Calculated properties

* orthorhombic cesium tin triiodide (CsSnI3) (space group Cmcm), no spin: r²SCAN+rVV10 volume 43.6 Å³ per atom [lab value: CsSnI3 (Pnma): volume = 43.59 Å³/atom (300 K, diffraction)]
* monoclinic Tl4Ge3Te8 (space group C2): r²SCAN+rVV10 net magnetic moment 0.00 μB per atom
* hexagonal UPtAs (space group P6_3mc): r2SCAN formation energy -1.00 eV per atom
* tetragonal HfPt5P (space group P4/mmm): r2SCAN net magnetic moment 0.00 μB per atom
* monoclinic BaBOF3 (space group Cc): r2SCAN energy above competing phases 7 meV/atom
* orthorhombic SrNiO2 (space group Cmcm): PBE volume 14.3 Å³ per atom [lab value: volume = 14.34 Å³/atom (diffraction)]
* tetragonal Hg2GeSe4 (space group I-42m): PBE theoretical excess of a free layer's least direct gap over its band gap 0.26 eV, depth of a free layer's highest filled level below the vacuum's 5.91 eV, step in the vacuum level across a free layer 0.00 eV, theoretical excess of a free layer's band gap over the crystal's 0.48 eV, net moment of a free layer 0 μB per nm²
* hexagonal Cs2RbAs (space group P6_3/mmc): r²SCAN+rVV10 volume 44.8 Å³ per atom